First-principles data

We ran r2SCAN, averaged at 300 K on RbI2 (P-1) and found that its mean hole mass is 2.23 mₑ.
When Sc3Tc (P4/mmm) is calculated with r²SCAN, the volume is 21.2 Å³ per atom.
We ran r²SCAN on CaBe3O4 (P-62c) and found that its magnetic moment is 0.00 μB per atom.
When MoSiAs2 (I-42d) is calculated with r²SCAN, the largest atomic moment is 1.62 μB and the size of the spin polarisation at Fermi level is 0.0 %.
When Rb2NaScF6 (Fm-3m) is calculated with r2SCAN+rVV10, the volume is 15.4 Å³ per atom.
When TiGeO4 (Cmmm) is calculated with GW (G0W0 from r2SCAN), the calculated band gap is 3.19 eV.
We ran r²SCAN on alpha-TeO2 (P41212) and found that its density-of-states mass of the electrons is 2.68 mₑ, its electron mass in the lightest direction is 0.99 mₑ, its electron mass in the heaviest direction is 1.33 mₑ, its electrons' distance to the next band at their edge is 1.17 eV, its density-of-states mass of the holes is 6.81 mₑ and its hole mass in the lightest direction is 2.28 mₑ.
When YPdGa2 (Cmcm) is calculated with r2SCAN, for the best-conducting or the mean polarisation, the energy of the lowest plasmon for the best-conducting or the mean polarisation is 13.89 eV.
We ran r2SCAN+rVV10 on RbSmSe2 (R-3m) and found that its density is 5.19 g/cm³ and its energy above competing phases is -171 meV/atom.
When LaCuPb (P63mc) is calculated with r²SCAN, the formation energy is -0.54 eV per atom.
When RaNbO3 (R-3m) is calculated with r²SCAN, the density is 8.14 g/cm³, the energy above competing phases is 39 meV/atom, the cohesive energy is 6.26 eV/atom and the states at Fermi level is 0.22 per eV per atom.
We ran r2SCAN+rVV10 on B8 MgTe (remark: without LO-TO splitting) and found that its highest zone-center phonon is 311 cm⁻¹.
We ran r²SCAN on TaOsPt4Si (P4/mmm) and found that its magnetic moment is 0.00 μB per atom.
When LuScIr2 (Fm-3m) is calculated with phonons alone in PBEsol, at 300 K, with spin-orbit coupling, the phonon-limited resistivity at 300 K, with spin-orbit coupling is 6.48 μΩ cm and the mean free path of electrons at 300 K, with spin-orbit coupling is 59.1 nm.
We ran r2SCAN+rVV10 on Zr2Zn (I4/mmm) and found that its field gradient Vzz at Zn is -1.16 10²¹ V/m², its asymmetry η of the gradient at Zn is 0.00, its frequency of ⁶⁷Zn's highest NQR line is 1.02 MHz and its quadrupole coupling of ⁶⁷Zn is 3.41 MHz.
We ran r2SCAN, averaged at 300 K on MgCd2As2 (P-3m1) and found that its mean hole mass is 0.55 mₑ.
When LaRhGa3 (Cmcm) is calculated with r²SCAN, the resistivity at 300 K of a square wire 8 nm wide in r2SCAN is 49.6 μΩ cm.
We ran r²SCAN on ScH3 (Pm-3n) and found that its formation energy is -0.50 eV per atom.
We ran r2SCAN+rVV10 on HgZn2Se2Br2 (P-4m2) and found that its electron effective mass is 0.20 electron masses.
We ran GGA-PBEsol on Ta4RuP (P4/mcc) and found that its density is 14.70 g/cm³ and its states at Fermi level is 1.10 per eV per atom.
When RuOsB2 (P-6m2) is calculated with r²SCAN, the volume is 10.2 Å³ per atom.
We ran HSE06 on Li4WO5 (I4) and found that its calculated band gap is 4.82 eV. When Li4WO5 (P-1) is measured, the band gap is 4.12 eV (powder, UV-Vis diffuse reflectance).
When Ac2BiI (R-3m) is calculated with r²SCAN, the volume is 39.7 Å³ per atom.
We ran r²SCAN on LaSiAsO6 (P312) and found that its formation energy is -2.65 eV per atom.
When LaNiBi (F-43m) is calculated with r2SCAN+rVV10, the volume is 24.7 Å³ per atom.
When 2H β-GaSe is calculated with r2SCAN+rVV10 with independent particles and HSE06's gap, where absorption reaches 1 per μm, the photon energy at which absorption reaches 1 per μm is 2.08 eV.
We ran GGA-PBE on In3VSe4 (I-43m) and found that its magnetic moment is 0.00 μB per atom.
We ran HSE06 on AsTeCl (C2/m) and found that its calculated least direct gap is 1.54 eV.
We ran GGA-PBEsol on LuH (R-3m) and found that its calculated band gap is 0.00 eV.
We ran r2SCAN+rVV10 on Hg5H2ClF2 (C2/m) and found that its magnetic moment is 0.00 μB per atom.
When Na2BaOsH6 (F-43m) is calculated with r²SCAN, the electronic permittivity is 4.21, the lowest optical vibration at Γ is 108 cm⁻¹, the highest vibration at Γ, with the longitudinal shift is 1957 cm⁻¹ and the mean frequency of the polar vibrations is 114 cm⁻¹.
When CaYSn6 (Fm-3m) is calculated with r²SCAN, the density is 6.66 g/cm³, the energy above competing phases is 60 meV/atom, the cohesive energy is 3.61 eV/atom and the states at Fermi level is 0.45 per eV per atom.